First-principles data

Q: What does DFT-HSE06 give for zircon-type LuVO4 in I41/amd?
A: The calculated widest band gap in the vicinity of the Fermi level is 4.478 eV and the calculated highest occupied to lowest unoccupied eigenvalue gap is 4.478 eV.
In the lab, LuVO4 (I41/amd) shows a band gap of 3.79 eV (normal-incidence reflectance maximum).

Task: estimate the DD-PBE0 result for Sn_Hf in trigonal Hf2CN4 in P-3m1, trigonal (1 out of 8).
Answer: calculated widest band gap in the vicinity of the Fermi level 2.856 eV and calculated highest occupied to lowest unoccupied eigenvalue gap 2.856 eV

Q: What does rMGGAC give for P_i× in tetragonal FrKAu4P2 in I-4m2, tetragonal (supercell size: 32 atoms)?
A: The calculated widest band gap in the vicinity of the Fermi level is 0.514 eV and the calculated highest occupied to lowest unoccupied eigenvalue gap is 0.000 eV.

Task: estimate the DFT-HSE06 result for Zr substituting for Sn in Sn6SiO8 in I-4m2 (1 in 12) (remark: doubtful).
Answer: calculated widest band gap in the vicinity of the Fermi level 0.794 eV and total magnetic moment per cell 0.000 μ_B

Task: estimate the DFT (LDA) result for LiNbO3-type zinc metatitanate in R3c, rhombohedral.
Answer: calculated widest band gap in the vicinity of the Fermi level 2.824 eV and calculated highest occupied to lowest unoccupied eigenvalue gap 2.824 eV
When ZnTiO3 (R-3) is measured, the band gap is 3.06 eV.

Task: estimate the RS-DDH result for Lu_Bi (6-fold site) in triclinic bismuth niobate (1 out of 4).
Answer: calculated widest band gap in the vicinity of the Fermi level 4.099 eV and calculated highest occupied to lowest unoccupied eigenvalue gap 4.099 eV
Experimentally, undoped BiNbO4 (P-1) has a band gap of 3.36 eV (powder, diffuse reflectance).

Task: estimate the DFT-HSE06 result for P substituting for O (site 2 of 8) in Na3HS2O8 in P21/c (1 in 32).
Answer: calculated widest band gap in the vicinity of the Fermi level 2.734 eV, calculated highest occupied to lowest unoccupied eigenvalue gap 2.734 eV and total magnetic moment per cell 1 μ_B

Q: What does DFT-PBEsol give for monoclinic BeAs2 in P21/c, monoclinic?
A: The calculated widest band gap in the vicinity of the Fermi level is 0.684 eV and the calculated highest occupied to lowest unoccupied eigenvalue gap is 0.684 eV.